ZnCdSnO3 [P4mm] by MACE-MPA-0 (machine-learned potential) (remark: doubtful: it includes the strain energy of another functional's geometry) → heat of formation -1.09 eV atom⁻¹
Co2Sr [Fd-3m, no. 227] by PET-OMat-S (machine-learned potential) → heat of formation 0.38 eV atom⁻¹
Pb2SSe [Fd-3m, no. 227] by MACE-MPA-0 (machine-learned potential) → heat of formation -0.56 eV atom⁻¹
AgGaO2 [P3m1] by PBE+D3 (remark: doubtful: it includes the strain energy of another functional's geometry) → heat of formation -0.98 eV atom⁻¹
ZnGeN2 [P3m1, no. 156] by DFT (r2SCAN) → heat of formation -0.12 eV atom⁻¹
Zr4HfN5 [Immm, no. 71] by SCAN (remark: doubtful: it includes the strain energy of another functional's geometry) → heat of formation -1.99 eV atom⁻¹
tetragonal CrB by revTPSS → heat of formation -0.57 eV atom⁻¹ [lab value: CrB (orthorhombic, Cmcm): formation enthalpy -75.4 kJ/mol]
In3PAs2 [P6_3mc, no. 186] by PET-OMat-S+D3(BJ) (machine-learned potential) → heat of formation -0.16 eV atom⁻¹
GeSb2Se4, 2D sheet by PET-MAD-S 1.6 (machine-learned potential) → heat of formation -0.20 eV atom⁻¹
MgIn2HfO6 [P-3m1] by MACE-MPA-0 (machine-learned potential) → heat of formation -2.35 eV atom⁻¹
Cr4GaSiC2 [P-6m2] by DFT (PBEsol) → heat of formation -0.23 eV atom⁻¹
LiCuClBr [R3m] by PET-MAD-S 1.6 (machine-learned potential) → heat of formation -1.24 eV atom⁻¹
ZnPb5S4Se2 [Amm2, no. 38] by MACE-MPA-0 (machine-learned potential) (remark: doubtful: it includes the strain energy of another functional's geometry) → heat of formation -0.40 eV atom⁻¹
CsKH6HfO6 [R3, no. 146] by SevenNet-0 (machine-learned potential) → heat of formation -1.74 eV atom⁻¹
GeSi7 [P-43m] by PET-OMAD-S (machine-learned potential) → heat of formation 0.00 eV atom⁻¹
WTaN2 [P-6m2, no. 187] by DFT (PBEsol) → heat of formation -0.80 eV atom⁻¹
Al3In2P5 [Imm2, no. 44] by PET-OMAD-S+D3(BJ) (machine-learned potential) → heat of formation -0.36 eV atom⁻¹
Ce2HfO6 [P-3m1] by DFT (PBEsol) → heat of formation -3.54 eV atom⁻¹
4H-SiC, initial space group P63mc by DFT (r2SCAN) → heat of formation -0.36 eV atom⁻¹ [lab value: formation enthalpy -66.6 kJ/mol (4H)]
AlNiTb3S7 [P6_3, no. 173] by DFT (PBE) → heat of formation -1.86 eV atom⁻¹
ScGa2InN4 [P3m1, no. 156] by DFT (r2SCAN) (remark: doubtful: it includes the strain energy of another functional's geometry) → heat of formation -0.74 eV atom⁻¹
YTe2I2, 2D sheet by DFT (PBEsol) → heat of formation -1.02 eV atom⁻¹
GePb3C3Sn [Pm, no. 6] by MS2 (remark: doubtful: it includes the strain energy of another functional's geometry) → heat of formation 1.18 eV atom⁻¹
Ga3AlPBi3 [Cm, no. 8] by DFT (PBE) → heat of formation -0.04 eV atom⁻¹
Al4Sb3Bi [Pmm2, no. 25] by MACE-MPA-0 (machine-learned potential) → heat of formation -0.10 eV atom⁻¹
ZrHf3O8 [Pmm2, no. 25] by DFT (r2SCAN) (remark: doubtful: it includes the strain energy of another functional's geometry) → heat of formation -3.85 eV atom⁻¹
alpha-quartz GeO2 [P3121] by SevenNet-l3i5 (machine-learned potential) → heat of formation -1.61 eV atom⁻¹ [lab value: formation enthalpy -550 kJ/mol (298 K, thermochemical tables)]
WNb3O8 [Cmmm, no. 65] by optB88-vdW (remark: doubtful: it includes the strain energy of another functional's geometry) → heat of formation -2.68 eV atom⁻¹
Mo4S4Se3Te [P3m1, no. 156] by PET-OMat-S (machine-learned potential) (remark: doubtful: it includes the strain energy of another functional's geometry) → heat of formation -0.68 eV atom⁻¹
15R-ZnS by DFT (PBE) → heat of formation -0.92 eV atom⁻¹ [lab value: ZnS (F-43m): formation enthalpy -206 kJ/mol (298 K, thermochemical tables)]
Al6P2NAs3 [P31m, no. 157] by DFT (PBE) → heat of formation -0.57 eV atom⁻¹
Sn2TiS4Se2 [P-3m1, no. 164] by PBE+D3(BJ) → heat of formation -0.73 eV atom⁻¹